DFT results

yttrium scandate(010) surface [#11], 3.7 Å thick film by r²SCAN => surface energy 1.1 J/m2
Cu₃Al₂(001) surface [#12], 10.3 Å thick film by r²SCAN (remark: doubtful: it includes the strain energy of another functional's geometry) => surface energy 1.5 J/m2
ScAgGe(10-10) surface [#189], 15.7 Å thick film by GGA-PBEsol => surface energy 1.6 J/m2
SnGe(10-10) surface [#186], slab thickness 11.2 Å, H-passivated by r2SCAN+D3(BJ) => ionization energy 4.5 eV
W6MoN7 [P-6m2] by r2SCAN+D3(BJ)-ATM => formation energy -0.2 eV per atom
RuNiSi₄ [#123] by GGA-PBE => electronic density of states near the Fermi level (within about 0.2 eV) 0.362 states/eV per atom, isotropic shear modulus μ (Hill approximation) 43.17 GPa, polycrystalline Young's modulus (Hill) 118.6 GPa, elastic constant C11 205.5 GPa, elastic constant C12 111.1 GPa, elastic constant C13 144.0 GPa
fcc titanium by GGA-PBE => electronic density of states near the Fermi level (within about 0.4 eV) 1.698 states/eV per atom
Sr₂CrO₄Cl [#57], Br_Cl, 1 out of 4 by r²SCAN => computed width of the largest electronic gap close to EF 1.969 eV, computed energy gap between occupied and unoccupied states 0.308 eV
GaVC₂(10-10) surface [#186], 8.6 Å thick film by optB88-vdW => computed band gap 0.2 eV
1T-SnSSe, isolated sheet, 4-layer stack by PBE+D3 => computed band gap 0.4 eV; vs measured: SnSSe (alloy, P-3m1): band gap = 1.59 eV (nanostructure, diffuse reflectance)
TaNbN₂ [#25], V_Nb⁰ (site 1 of 2), vs. pure elements, 24 atoms/cell by PET-OMAD-S (machine-learned potential) => defect formation enthalpy ΔHf 3.0 eV
Si₇Ge [#8], Ga_Ge, 1 out of 4 by GGA-PBE (remark: doubtful: it includes the strain energy of another functional's geometry) => ΔE_sub 0.4 eV
ScSb3SeTe5 [Cm], sheet, 2 layers by PBE+D3(BJ) (remark: doubtful) => CBM depth below vacuum 4.0 eV
monoclinic hafnia [#14], Bi_Hf, 1 out of 8 by LDA => M_tot per cell 0.957 μB, largest local spin magnetic moment μ_spin 0.163 μB
Ti₄Ni₄GeSi₃ [#6], Ag_Ni (site 1 of 4), Ag doping level: 12.5% by GGA-PBE (remark: doubtful: the average over energy may be far from the value at the Fermi level itself, and can even change the other way) => electronic density of states near the Fermi level (within about 0.4 eV) 0.542 states/eV per atom
BaPtZnGa(11-20) surface [#160], 6.6 Å thick film by GGA-PBEsol => electron work function 2.9 eV
Ba₃Ti₂NbO₉ [#164] by GGA-PBE => mass per unit volume 6.121 g/cm^3, mean NN distance 2.190 Å, cell length a 5.752 Å, cell length c 7.049 Å, mean Ti–neighbor distance (6 nearest neighbors) 2.035 Å, mean Nb–neighbor distance (6 nearest neighbors) 2.033 Å
MgZn2Se3 [Imm2], (010) surface, 18.3 Å film by HSE06@PBE => CBM depth below vacuum 3.8 eV
tantala(010) surface [#65], 19.7 Å thick film by vdW-DF-cx (remark: doubtful: it includes the strain energy of another functional's geometry) => surface energy 1.0 J/m2
GeSi₃(100) surface [#5], slab thickness 13.5 Å, H-passivated by r²SCAN => ionization energy 4.3 eV
ScSbSe₂Te [#160], isolated sheet, 1-layer slab by LDA => directionally averaged hole effective mass (harmonic mean) 0.208 mₑ
YTeCl [P63mc], (11-20) surface, 6.4 Å film by r²SCAN => surface energy 0.5 J/m2
SiO2, (100) film, about 10 Å thick, with Se for the outermost O by GGA-PBEsol => electron work function 3.7 eV
FeNiB2 [P21/m], (010) surface, 6.0 Å film by GGA-PBEsol (remark: doubtful) => surface energy 3.3 J/m2
Ag₂NiSn(100) surface [#129], 8.3 Å thick film by GGA-PBEsol => electronic density of states near the Fermi level (within about 0.2 eV) 0.443 states/eV per atom
cubic boron arsenide [#216], V_As⁰, 32-atom cell, As-rich growth conditions by GGA-PBEsol => defect formation enthalpy ΔHf 5.8 eV
PtZnSn₂ [#164] by GGA-PBE => formation energy -0.3 eV per atom
Na₃Li₂ReO₆ [#5] by SevenNet-0 (machine-learned potential) => aggregate shear-wave velocity VS 2.784 km s⁻¹, ΘD (elastic) 411.6 K
w-boron nitride(10-10) surface, 11.0 Å thick film by GGA-PBE => ionization energy 6.4 eV
Fe₆AlInC₂ [#225] by SevenNet-l3i5 (machine-learned potential) => aggregate shear-wave velocity VS 3.055 km s⁻¹, ΘD (elastic) 460.1 K
Sb₆SSe₄Te₄, Si_Sb (site 3 of 4) in a sheet, Si doping level: 5.56% by GGA-PBEsol (remark: doubtful) => electron work function 4.9 eV
Hf₂Se₃S [#164] by PBE+D3(BJ) => K0 37 GPa